* LiCuO2 (space group I41/amd): r2SCAN+U+rVV10 atomic volume 8.9 Å³/atom
* Ta3Sb5O16 (space group P-1): DFT-r2SCAN atomic volume 13.5 Å³/atom
* ordered TlGa0.5Al0.5Te2 (space group I-42m): r2SCAN+rVV10 atomic volume 30.9 Å³/atom
* NaMg8Hg22RuSe32 (space group Cmm2): r2SCAN+rVV10 atomic volume 28.0 Å³/atom
* hafnium germanate (space group P2/c): DFT-r2SCAN atomic volume 10.3 Å³/atom [experimental value: HfGeO4 (I41/a): volume = 10.34 Å³/atom (diffraction)]
* vanadium(II) sulfide (space group Pmmn): DFT-PBEsol atomic volume 13.2 Å³/atom [experimental value: VS (P63/mmc): volume = 14.21 Å³/atom (diffraction)]
* Sr3Ta4O13 (space group P21): r2SCAN+rVV10 atomic volume 13.5 Å³/atom
* V2O5 (space group Pnma): r2SCAN+U+rVV10 atomic volume 14.4 Å³/atom [experimental value: V2O5 (Pmmn): volume = 12.80 Å³/atom (292 K, diffraction)]